Calculated properties

| formula | symmetry | method | atomic volume [Å3/atom] | measured |
|---|---|---|---|---|
| cuprite-type Ag2O | Pn-3m | PET-OMAD-S (machine-learned potential) | 17.4 | volume = 17.50 Å³/atom (diffraction) |